Computed values

formula	symmetry	case	functional	remark	result	experimental value
orthorhombic intermetallic Ag₇Cd	Cmmm, no. 65	(010) plane strained biaxially by -2%	PBEsol	-	longest distance from Ag to its first shell of neighbours 2.904 Å; strain normal to the (010) plane 2.654 %	-
orthorhombic GeTeO₄	Cmmm, no. 65	under 15 GPa pressure	PBE+SOC	-	calculated band gap 0.28 eV	-
rocksalt CrN	Fm-3m, no. 225	-	PBEsol	not the ground state	elastic constant C11 410.7 GPa; elastic constant C12 107.7 GPa; elastic constant C44 63.26 GPa; Poisson's ratio (Hill average) 0.311; longitudinal speed of sound in a polycrystal 7.161 km/s; transverse speed of sound in a polycrystal 3.754 km/s	CrN (Fm-3m): C11 540 GPa (film, X-ray diffraction strain analysis of a polycrystalline coating), Poisson's ratio 0.22 (film)
orthorhombic SnSi₃O₈	Immm, no. 71	-	rigid-ion Morse (force field)	-	volume 9.2 Å³ per atom	-
orthorhombic iron nickel boride (Fe₃NiB₂)	Fmm2, no. 42	+1.12% [001]/[100] shear strain	PBEsol	-	density of states within about 0.2 eV of the Fermi level 0.732 states/eV per atom; spin polarisation near the Fermi level -17.32 %; largest spin moment on one atom 2.008 μB; energy relative to the unstrained cell 0.453 meV/atom; shear stress 1.477 GPa	-
trigonal Sb₂Te₂ClI	P3m1, no. 156	-	PET-OMAD-S+D3(BJ) (machine-learned potential)	-	shear modulus (Hill average) 14.34 GPa; Young's modulus (Hill average) 37.41 GPa; elastic constant C11 51.05 GPa; elastic constant C12 25.77 GPa; elastic constant C13 22.92 GPa; elastic constant C33 43.23 GPa	-
tetragonal vanadium oxide (VO₂)	P4₂/mnm, no. 136	cell parameters taken from NbO₂	PBE	-	density of states within about 0.2 eV of the Fermi level 0.639 states/eV per atom; spin polarisation near the Fermi level 99.71 %; largest spin moment on one atom 1.119 μB	-
hexagonal tin carbide (SnC)	P6₃mc, no. 186	(0001) plane strained biaxially by +3%	PBEsol	-	mean electron effective mass 0.06 electron masses	-
rhombohedral intermetallic Mn₂Co₄TlGa	R-3m, no. 166	-	PBEsol	-	density of states within about 0.2 eV of the Fermi level 0.786 states/eV per atom; spin polarisation near the Fermi level 38.08 %; largest spin moment on one atom 2.885 μB	-
NiO8ICl	R3	-	HSE06	-	largest spin moment on one atom 1.723 μB	-
Nb3CN2	Immm	-	PBE	-	density of states within about 0.2 eV of the Fermi level 0.432 states/eV per atom; Drude plasma energy (mean over directions) 7.000 eV; resistivity times mean free path, ρλ (mean over directions) 7.267 10⁻¹⁶ Ω m²	-
In3ScN4	P3m1	-	PBEsol	-	volume 15.1 Å³ per atom	-
rhombohedral scandium indium nitride (Sc₄InN₅)	R-3m, no. 166	(10-10) plane strained biaxially by -0.75%	PBE	-	hole mass (harmonic mean over directions) 0.394 m_e; energy relative to the unstrained cell 1.934 meV/atom; mean in-plane stress, positive in tension -3.304 GPa	-
Hf6BSnSi	P-6	-	WC	-	density of states within about 0.2 eV of the Fermi level 0.512 states/eV per atom	-
W₂SeS₃	-	nanosheet	LDA	-	mean distance to the nearest neighbour 2.405 Å; height between the outermost atoms 3.278 Å; lattice constant a 3.155 Å; lattice constant b 5.459 Å; mean distance from the W site to its 6 nearest neighbours 2.418 Å	-
cubic intermetallic LaZn	Pm-3m, no. 221	cell parameters taken from YZn	WC	-	density of states within about 0.2 eV of the Fermi level 0.924 states/eV per atom; mean Fermi velocity 4.985 10⁵ m/s	-